First-principles data

| compound | space group | system | method | remark | result | measured |
|---|---|---|---|---|---|---|
| rutile HfO2 | - | - | revPBE | doubtful: it includes the strain energy of another functional's geometry | formation energy -3.3 eV/atom | HfO2 (P21/c): formation enthalpy = -1145 kJ/mol (298 K, Barin thermochemical tables) |
| In3V3N8 | Pm | - | LDA | doubtful: it includes the strain energy of another functional's geometry | formation energy -0.7 eV/atom | - |
| Ir11Ni | P-6m2 | under 6 GPa pressure | GFN1-xTB (tight binding) | - | lowest optical phonon frequency at Γ (imaginary shown as negative) 11.12 cm-1 | - |
| ordered BaZr0.5Ti0.5O3 | P4/mmm | +0.8% [001] uniaxial strain | GGA-PBE | - | avg. transverse strain ε_T -0.190 % | - |